Simulation summary

In the lab, PtSe2 (P-3m1) shows a volume of 20.18 Å³/atom (diffraction).
Q: What does vdW-DF-cx give for platinum diselenide (PtSe2) (P6_3/mmc, no. 194)?
A: The V/N is 20.9 Å3/atom.

Task: estimate the rSCAN result for SrRuPt (Imma, no. 74) (remark: doubtful: it includes the strain energy of another functional's geometry).
Answer: formation energy -0.32 eV per atom

Task: estimate the DFT-PBE result for ZrNbW2N4 (Pmm2) (-0.5% biaxial strain in the (001) plane).
Answer: density of states N(E) averaged over approximately EF ± 0.2 eV 0.268 states/eV per atom

Task: estimate the PW91 result for VTaO4 (Cmmm) (at 20 GPa).
Answer: V/N 10.4 Å3/atom

Task: estimate the DFT-PBE result for Na6O2BrI (P4/mmm, no. 123).
Answer: V/N 20.4 Å3/atom

Task: estimate the DFT-PBE result for HoCoCd2Ga3 (P-4m2, no. 115) ((001) biaxial strain, ε = +1.5%).
Answer: strain perpendicular to the (001) plane -1.399 %

Q: What does DFT (r2SCAN) give for GaAlAsSb (R3m, no. 160) (+6.75% shear deformation between [0001] and [1-100])?
A: The strain energy is 11.79 meV/atom and the shear stress component is 2.100 GPa.

Task: estimate the hybrid DFT (HSE06) result for SnSiO4 (F-43m).
Answer: theoretical energy band gap 4.62 eV

Task: estimate the MACE-MPA-0 (machine-learned potential) result for Ga2Al2P3Sb (Pm, no. 6).
Answer: Hill-averaged shear modulus GH 38.09 GPa, VRH Young's modulus 98.28 GPa, Poisson's ratio (Voigt–Reuss–Hill average) 0.290, hardness (Vickers, empirical estimate) 5.752 GPa, longitudinal wave velocity of the polycrystalline aggregate 5.875 km/s and transverse acoustic velocity vT in polycrystalline form 3.194 km/s

Task: estimate the DFT-PBE result for Rb4PCl (P-6m2, no. 187) (at the lattice parameters of Cs4PCl) (remark: doubtful).
Answer: density of states N(E) averaged over approximately EF ± 0.2 eV 0.132 states/eV per atom

Q: What does DFT (LDA) give for a sheet of vanadium ditelluride (VTe2) (+2.25% in-plane uniaxial strain perpendicular to the shortest lattice vector, other dimensions fixed) (remark: doubtful)?
A: The density of states N(E) averaged over approximately EF ± 0.2 eV is 0.715 states/eV per atom and the spin polarization near the Fermi level is -12.03 %.

Q: What does hybrid DFT (HSE06) give for wurtzite SiGe (P63mc)?
A: The theoretical Eg^dir is 1.010 eV.

Q: What does PBE+SOC give for PbSiGe2 (Pmm2, no. 25) (uniaxially strained by -1.6% along [100])?
A: The density of states N(E) averaged over approximately EF ± 0.2 eV is 0.088 states/eV per atom.

Q: What does MACE-MPA-0 (machine-learned potential) give for RuCo2PdSi8 (Pmmm)?
A: The frequency of the lowest Γ-point optical mode (negative values denote imaginary frequencies) is 74.13 1/cm.

Task: estimate the DFT-PBEsol result for YSc2Al2N5 (R-3m).
Answer: effective mass of electrons 0.30 m0

Task: estimate the AM05 result for Zn2SeTe (R3m, no. 160).
Answer: V/N 26.1 Å3/atom

Q: What does MACE-MPA-0 (machine-learned potential) give for hafnium titanate (HfTiO4) (I-4m2, no. 119) ((001) biaxial strain, ε = -1.6%)?
A: The strain energy is 5.679 meV/atom and the average in-plane normal stress (+ tensile, − compressive) is -4.379 GPa.

Q: What does DFT-PBEsol give for a sheet of NiV2O6 (+1% biaxial strain in its plane)?
A: The total magnetic moment per atom is 0.22 Bohr magnetons per atom.

Task: estimate the PBE+D3(BJ) result for NiIn2Bi2 (I4mm, no. 107).
Answer: theoretical energy band gap 0.00 eV

Q: What does EAM (force field) give for Ti3TaCo12 (R-3m, no. 166)?
A: The frequency of the lowest Γ-point optical mode (negative values denote imaginary frequencies) is 79.22 1/cm.

Task: estimate the DFT-PBEsol result for KCaZrNbO6 (F-43m).
Answer: effective mass of electrons 0.47 m0

Experimentally, unstrained K2SiF6 (Fm-3m) has an optical gap of 9.6 eV (powder, 7.3 K, exciton peak in synchrotron VUV luminescence excitation spectrum).
Task: estimate the HSEsol result for cubic K2SiF6 (Fm-3m) (-1.5% uniaxial strain along [111]).
Answer: theoretical energy band gap 9.77 eV

Task: estimate the DFT-PBEsol result for Rb2PdAgF6 (I4/mmm, no. 139) (uniaxially strained by -2% along [001]).
Answer: density of states N(E) averaged over approximately EF ± 0.2 eV 0.373 states/eV per atom, strain energy 1.418 meV/atom and σ_uniaxial (tensile > 0) -1.512 GPa

In the lab, unstrained MgH2 (P42/mnm) shows a volume of 10.27 Å³/atom (diffraction).
Q: What does vdW-DF-cx give for alpha-PbO2-type magnesium hydride ((001) biaxial strain, ε = +1%)?
A: The V/N is 10.3 Å3/atom.